{"compound": "delafossite silver aluminum oxide", "space_group": "R-3m, no. 166", "method": "r²SCAN", "unit-cell parameter a [Å]": 2.880, "lattice parameter c [Å]": 18.39, "density ρ [g cm⁻³]": 6.293, "average nearest-neighbor distance [Å]": 1.966, "smallest first-neighbour distance of silver [Å]": 2.110, "distance from Ag to its farthest first-shell neighbor [Å]": 2.110, "experiment": "a = 2.89, c = 18.27 Å (3-layer polytype, powder)"}
{"compound": "MgCd3Te4", "space_group": "P3m1, no. 156", "system": "-1% uniaxial deformation along [1-100]", "method": "HSE06", "unit-cell parameter a [Å]": 4.594, "lattice parameter c [Å]": 15.15, "density ρ [g cm⁻³]": 5.194, "average nearest-neighbor distance [Å]": 2.820, "smallest first-neighbour distance of cadmium [Å]": 2.829, "distance from Cd to its farthest first-shell neighbor [Å]": 2.845}
{"compound": "CaY3", "space_group": "P-6m2, no. 187", "method": "r²SCAN", "unit-cell parameter a [Å]": 3.686, "lattice parameter c [Å]": 12.03, "density ρ [g cm⁻³]": 3.598, "average nearest-neighbor distance [Å]": 3.568}
{"compound": "La3YO6", "space_group": "P3m1, no. 156", "method": "HSE06", "unit-cell parameter a [Å]": 3.857, "lattice parameter c [Å]": 12.12, "density ρ [g cm⁻³]": 6.395, "average nearest-neighbor distance [Å]": 2.370}